Crystal	Symmetry	Case	Theory	Remark	Result	observed
BaS	-	(110) film, about 11 Å thick, with Pb for the outermost Ba	HSE06@PBE	-	ionization potential 5.72 eV	-
MgZn5O6	P3m1	neutral O vacancy (site 2 of 6), 36-atom cell, from the pure elements	PW91	-	energy of formation 4.12 eV	-
Fe₂As	P4/nmm	(100) surface, film thickness 8.9 Å	DFT (PBE)	-	magnetization M 1.30 Bohr magnetons per atom	-
NbN	Fm3̄m	-	PET-OMAD-S (machine-learned potential)	-	atomic volume 10.5 A^3/atom	volume 10.57 Å³/atom (diffraction)
Al₃P₂As	P3m1	-	PET-OMat-S (machine-learned potential)	-	lowest zone-centre optic mode frequency (negative when imaginary) 74.93 cm⁻¹	-
CdMgTe₂	I4̄2d	-	DFT-LDA	-	computed energy band gap 1.34 eV	-
Al₃In₂N₅	R3̄m	Sc_In defect, 1 of 8 replaced	DFT (PBE)	-	a-axis length 3.050 angstrom; lattice constant c 37.91 angstrom; ⟨d_NN⟩ (dopant site, 6-fold coordination) 2.260 angstrom; lattice volume change on a per-atom basis -0.712 %	-
AgGaTe2	I-42d	Ti substituting for Ga, 1 in 8	DFT-LDA	doubtful: it includes the strain energy of another functional's geometry	substitution energy E_sub 0.18 eV	-